crystal & symmetry & case & method & remark & result & experiment \\
\hline
ScTeI & - & Bi substituting for Te in a sheet, 1 in 12 & MS0 & - & WF 5.33 eV & - \\
Y2Ni3MnGe4 & C222 & Fe substituting for Ni (4-fold site), 1 in 9 & r2SCAN & not the ground state & a-axis lattice constant 5.709 angstrom; b 5.707 angstrom; c 10.07 angstrom; average bond length at the dopant site (4 nearest neighbors) 2.520 angstrom; per-atom volume change ΔV/V$_{0}$ 0.559 % & - \\
Ti2OsRu3Si2 & Pn-3m & - & MS-PBEl & - & atomic volume 13.3 Å^3/atom & - \\
Co3 Cu6 Ti2 Zr1 & Fmmm, No. 69 & - & r2SCAN & - & volumetric mass density 8.286 g/cm^3; average nearest-neighbor distance 2.420 angstrom; a-axis lattice constant 4.946 angstrom; b 8.132 angstrom; c 14.85 angstrom; mean Zr–neighbor distance (12 nearest neighbors) 2.642 angstrom & - \\
Fr3YLu2S6 & C2/m & - & PBEsol & - & direction-averaged hole mass m$_{h}$ (harmonic mean) 0.552 m0; polycrystalline shear modulus in the Voigt-Reuss-Hill approximation 28.77 GPa; Hill-averaged Young's modulus 71.63 GPa; Γ-point frequency of the computational cell's topmost phonon branch 273.8 cm-1; ΔE$_{mix}$ vs. R$\bar{3}$m FrLuS$_{2}$ and R$\bar{3}$m FrYS$_{2}$ 0.707 meV/atom; Poisson's ratio (Voigt–Reuss–Hill average) 0.245 & - \\
C15 NbCr$_{2}$ & - & Na substituting for Cr (Na$_\text{Cr}$), 1 out of 16 & PBEsol & - & electronic DOS in a window of about ±0.4 eV centered on the Fermi energy 0.935 states/eV per atom & - \\
Pd1 Sc1 Si1 & Pnma, No. 62 & Ge substituting for Si (Ge$_\text{Si}$), 1 out of 8 & r2SCAN & - & substitution energy 0.11 eV & - \\
Mg1 Pb3 S2 Se2 & R3m, No. 160 & - & PBEsol & - & lowest optical-branch frequency at the BZ center (negative for an imaginary mode) 40.25 cm-1 & - \\
Pb2Sn4Zn2SeS7 & P1 & - & PBEsol & - & electron band mass 0.27 m0 & - \\
Bi1 In3 Te4 & I4/mmm, No. 139 & neutral vacant Te site (Vac$_\text{Te}$) (next to 2 Bi and 4 In), calculated in a cell of 32 atoms & HSE06 & - & electronic DOS in a window of about ±0.4 eV centered on the Fermi energy 0.346 states/eV per atom & - \\
Mo1 Nb1 Si1 V1 & Ama2, No. 40 & - & vdW-DF3-opt2 & doubtful: it includes the strain energy of another functional's geometry & ΔE$_{mix}$ vs. P42/mmc V$_{2}$MoSi and P42/mmc Nb$_{2}$MoSi 12.38 meV/atom & - \\
Al1 As1 B2 P2 & I$\bar{4}$m2, No. 119 & (1 0 0) surface plane, slab thickness = 3.4 Å & r2SCAN & - & EA 3.76 eV & - \\
scandium(III) sulfide & R$\bar{3}$c, No. 167 & - & DD-r2SCANH & - & theoretical max. energy gap near E$_{F}$ 2.761 eV; theoretical HOMO-LUMO gap 2.761 eV & Sc2S3 (Fddd): optical gap = 2.53 eV (at an unstated temperature, by diffuse reflectance, on a powder) \\
N5 Ti2 V1 Zr2 & R$\bar{3}$m, No. 166 & neutral vacant vanadium site (Va$_\text{V}$), 40-atom supercell, elemental reference states & HSE06 & doubtful: it includes the strain energy of another functional's geometry & E$_{f}$ 1.64 eV & - \\
Au5 La1 Y4 & P4/mmm, No. 123 & (1 1 0) surface plane, slab thickness = 10.0 Å & r2SCAN+SOC & doubtful: it includes the strain energy of another functional's geometry & γ$_{surf}$ 1.01 J/m² & - \\
silver hydrogen phosphate & P3$_{1}$12, No. 151 & Pt substituting for Ag (Pt$_\text{Ag}$) (5-fold site), 1 out of 6 & PBEsol & - & substitution energy 1.65 eV & - \\
Ta3 W5 & R32, No. 155 & - & EAM (force field) & - & polycrystalline shear modulus in the Voigt-Reuss-Hill approximation 96.23 GPa; Hill-averaged Young's modulus 252.5 GPa; Γ-point frequency of the computational cell's topmost phonon branch 249.2 cm-1; enthalpy of mixing ΔH$_{mix}$ with respect to pure Pm$\bar{3}$n tungsten and Pm$\bar{3}$n tantalum -34.74 meV/atom; Poisson's ratio (Voigt–Reuss–Hill average) 0.312; longitudinal wave velocity of the polycrystalline aggregate 4.483 km/s & - \\
Pb1 S5 Sr4 & I4/mmm, No. 139 & - & HSE06 & - & heat of formation -1.99 eV atom⁻¹ & - \\
Ag2 Al4 Cu3 Ti1 & Cm, No. 8 & (0 1 0) surface plane, slab thickness = 6.2 Å & PBEsol & - & WF 4.31 eV & - \\
Cd1 Fr2 Te2 & Ibam, No. 72 & Cu substituting for Cd (Cu$_\text{Cd}$), 1 out of 6 & GAM & - & theoretical max. energy gap near E$_{F}$ 1.049 eV; theoretical HOMO-LUMO gap 0.048 eV & - \\
Ge1 Ni1 Ru1 Si1 & P2$_{1}$, No. 4 & (1 0 0) surface plane, slab thickness = 9.3 Å & r2SCAN & - & γ$_{surf}$ 2.05 J/m² & - \\
In7GaAs8 & I-4m2 & Al substituting for In (site 3 of 3), 1 in 14 & PBEsol & - & substitution energy -0.49 eV & - \\
Bi2 La3 Te1 & P$\bar{3}$m1, No. 164 & neutral vacant Te site (Vac$_\text{Te}$), calculated in a cell of 24 atoms & MS0 & - & electronic DOS in a window of about ±0.4 eV centered on the Fermi energy 0.466 states/eV per atom & - \\
Cu3BiS4 & Pmn21 & - & HSE06 & - & electronic DOS in a window of about ±0.4 eV centered on the Fermi energy 0.484 states/eV per atom & - \\
As1 Bi1 K2 Rb4 & P3m1, No. 156 & - & r2SCAN & - & heat of formation -0.44 eV atom⁻¹ & - \\
Cd1 Mg1 Te3 Zn1 & Imm2, No. 44 & (1 0 0) surface plane, slab thickness = 8.9 Å & PBEsol & - & γ$_{surf}$ 0.31 J/m² & - \\
TiCoPtAl & R3m & Pd substituting for Pt, 1 in 8 & MS0 & - & total spin magnetic moment of the cell 0.000 Bohr magnetons; largest local spin magnetic moment μ$_{spin}$ 1.645 Bohr magnetons & - \\
Pb3 Se5 Sn2 & R$\bar{3}$m, No. 166 & (11$\bar{2}$0) surface plane, slab thickness = 8.5 Å & HSE12 & - & theoretical smallest direct gap 1.661 eV & - \\
Au1 Cu1 & I4$_{1}$/amd, No. 141 & (1 0 1) surface plane, slab thickness = 10.3 Å & HSE06 & - & electronic DOS in a window of about ±0.2 eV centered on the Fermi energy 0.237 states/eV per atom & - \\
BaScIrO6 & P312 & (11-20) surface, 5.3 Å film & r2SCAN+rVV10 & - & γ$_{surf}$ 0.83 J/m² & - \\
MnAu4Ag & P4/mmm & (110) surface, 9.5 Å film & r2SCAN & not the ground state & γ$_{surf}$ 0.92 J/m² & - \\
LaZnHfAs3 & P21/m & neutral Zn interstitial, 24-atom cell, from the pure elements & optB88-vdW & doubtful: it includes the strain energy of another functional's geometry & E$_{f}$ 0.75 eV & - \\